{"formula": "hexagonal Nb2Co3Ge", "sg": "P63/mmc, hexagonal", "xc": "LDA", "electronic density of states near the Fermi level (within about 0.4 eV) [states/eV per atom]": 1.202}
{"formula": "trigonal HfVS4", "sg": "P-3m1, trigonal", "xc": "r2SCAN+rVV10", "remark": "doubtful: it includes the strain energy of another functional's geometry", "formation enthalpy [eV atom⁻¹]": -1.4}
{"formula": "InAl2NAsP", "sg": "Pc", "case": "2 + 2 superlattice", "xc": "r2SCAN", "ρ_calc [g/cm^3]": 4.128, "mean nearest-neighbour (NN) spacing [Å]": 2.178, "unit-cell parameter a [Å]": 9.252, "lattice parameter b [Å]": 7.624, "lattice constant c [Å]": 6.586, "interaxial angle β in the conventional cell [degrees]": 90.04}
{"formula": "BSe", "case": "sheet, two layers, turned 180°, Se over a hollow", "xc": "PET-MAD-S 1.6+D3(BJ) (machine-learned potential)", "bilayer E_bind per unit area [J m⁻²]": 0.343}
{"formula": "tetragonal ZrGeO4", "sg": "I41/amd, tetragonal", "xc": "G0W0+BSE", "BSE refractive index at 589 nm": 2.063}
{"formula": "tetragonal Zn2VSe4", "sg": "I-4, tetragonal", "xc": "SCAN", "electronic density of states near the Fermi level (within about 0.4 eV) [states/eV per atom]": 0.269, "spin polarization near the Fermi level [%]": 99.45, "largest atomic spin magnetic moment [Bohr magnetons]": 1.245}
{"formula": "cubic LaFeO3", "sg": "Pm-3m, cubic", "experiment": "LaFeO3 (Pnma): formation enthalpy -1374 kJ/mol (298 K)", "xc": "r2SCAN", "remark": "doubtful: it includes the strain energy of another functional's geometry", "formation enthalpy [eV atom⁻¹]": -2.6}
{"formula": "monoclinic MnNiN", "sg": "P2/m, monoclinic", "case": "1/1 superlattice", "xc": "PBEsol", "ρ_calc [g/cm^3]": 7.642, "mean nearest-neighbour (NN) spacing [Å]": 1.857, "unit-cell parameter a [Å]": 4.339, "lattice parameter b [Å]": 2.763, "lattice constant c [Å]": 4.636, "interaxial angle β in the conventional cell [degrees]": 93.40}
{"formula": "tetragonal ordered Fe3Si0.5Ge0.5", "sg": "P-4m2, tetragonal", "case": "2/2 superlattice", "xc": "PET-OMat-S (machine-learned potential)", "volume per atom [A^3/atom]": 12}
{"formula": "La2ZrTiGe2", "sg": "P-4m2", "xc": "r2SCAN", "formation enthalpy [eV atom⁻¹]": -0.7}
{"formula": "trigonal ZrTaC2", "sg": "P-3m1, trigonal", "case": "3/3 superlattice", "xc": "PET-OMAD-S (machine-learned potential)", "compression modulus [GPa]": 258}
{"formula": "Sc4ZrTiO2", "sg": "P-6m2", "case": "1 + 1 superlattice", "xc": "AM05+U", "electronic density of states near the Fermi level (within about 0.4 eV) [states/eV per atom]": 0.897}